{"compound": "MnZn2O3", "space_group": "Cm", "method": "DFT (LDA)", "volume [Å³ per atom]": 11.6}
{"compound": "hcp Cd", "system": "(10-10) biaxial strain, ε∥ = -4.5%, ε⊥ = 0", "measured": "unstrained Cd (P63/mmc): band gap 0 eV (a metal, no gap)", "method": "DFT-PBEsol", "calculated band gap [eV]": 0.00}
{"compound": "GaAl3O6", "space_group": "Cm", "measured": "GaAl3O6 (alloy, R-3c): band gap 7.88 eV (film, XPS energy-loss onset)", "method": "HSE06@PBE", "calculated smallest direct gap [eV]": 5.110}
{"compound": "PbMgSSe", "space_group": "P4/mmm", "method": "PET-OMat-S (machine-learned potential)", "lowest optical phonon at the zone centre (negative if imaginary) [cm⁻¹]": -141.8}
{"compound": "Cd4SeTe3", "space_group": "P3m1", "system": "+1% biaxial strain in the (0001) plane", "method": "PBE0@PBE", "calculated band gap [eV]": 1.68}
{"compound": "Mg2SSe", "space_group": "R3m", "method": "WC", "calculated band gap [eV]": 2.51}
{"compound": "Al3PAs2", "space_group": "I-4m2", "method": "LAK", "formation energy [eV per atom]": -0.64}
{"compound": "ZnSnO2", "space_group": "P4mm", "method": "PBE+D3(BJ)", "formation energy [eV per atom]": -1.15}
{"compound": "Eu2CdZn", "space_group": "P4/mmm", "system": "under 3 GPa pressure", "method": "LDA (VWN)", "mean Fermi velocity [10⁵ m/s]": 2.316, "largest spin moment on one atom [μB]": 6.728}
{"compound": "SrCa3Si8", "space_group": "C222", "system": "-2.4% uniaxial strain along [010]", "method": "PBE+D3(BJ)", "density of states within about 0.4 eV of the Fermi level [states/eV per atom]": 0.293}
{"compound": "PtNi7Si8", "space_group": "Cm", "system": "under uniaxial strain of +3% in the [010] direction, other dimensions fixed", "method": "GFN1-xTB (tight binding)", "remark": "doubtful: it relaxed to a cell whose proportions differ from the given one's by over 8%", "energy relative to the unstrained cell [meV/atom]": 4.562, "uniaxial stress, positive in tension [GPa]": 2.803}
{"compound": "Ag2AuBi", "space_group": "F-43m", "method": "DFT (r2SCAN)", "volume [Å³ per atom]": 20.7}
{"compound": "ZnSiO3", "space_group": "Ibam", "system": "-1% uniaxial strain along [010]", "method": "HSE06@PBE", "calculated smallest direct gap [eV]": 5.590}
{"compound": "InGaAs2", "space_group": "Cm", "method": "PBE+D3(BJ)", "remark": "doubtful: it includes the strain energy of another functional's geometry", "formation energy [eV per atom]": -0.22}
{"compound": "RbMgNiF6", "space_group": "Imma", "method": "DFT (r2SCAN)", "largest spin moment on one atom [μB]": 2.190}
{"compound": "TiSnS2Se2", "space_group": "Cm", "system": "-1.2% [100] uniaxial strain", "method": "PET-OMat-S (machine-learned potential)", "energy relative to the unstrained cell [meV/atom]": 0.552, "uniaxial stress, positive in tension [GPa]": -0.588}
{"compound": "W2Co2CuAl3", "space_group": "Pmmm", "system": "at 4 GPa", "method": "DFT-PBEsol", "calculated band gap [eV]": 0.00}
{"compound": "Ni5Hg4Ga", "space_group": "P4/m", "method": "DFT (LDA)", "density of states within about 0.2 eV of the Fermi level [states/eV per atom]": 0.612}
{"compound": "InAlN2", "space_group": "Cm", "system": "+3% [100] uniaxial strain", "method": "MACE-MPA-0+D3(BJ) (machine-learned potential)", "volume [Å³ per atom]": 12.9}
{"compound": "GeSi2N4", "space_group": "Pm", "system": "biaxial ε∥ = -1.2%, (100) plane", "method": "PET-OMAD-S (machine-learned potential)", "energy relative to the unstrained cell [meV/atom]": 4.143, "mean in-plane stress, positive in tension [GPa]": -5.011}
{"compound": "Al2O3", "space_group": "Pbcn", "measured": "Al2O3 (α, R-3c): band gap 8.7 eV (single crystal)", "method": "DFT-PBE", "calculated band gap [eV]": 5.31}
{"compound": "InSbSeTe2", "system": "2D slab", "method": "DFT (r2SCAN)", "ionization potential [eV]": 5.65}
{"compound": "KLiAu2S2", "space_group": "Amm2", "system": "biaxial ε∥ = -0.8%, (001) plane", "method": "DFT-PBE", "calculated smallest direct gap [eV]": 2.130}
{"compound": "V2Ir3Cu3", "space_group": "P-4m2", "system": "at 5 GPa", "method": "DFT-PBEsol", "density of states within about 0.2 eV of the Fermi level [states/eV per atom]": 0.926, "spin polarisation near the Fermi level [%]": 29.49, "largest spin moment on one atom [μB]": 0.710}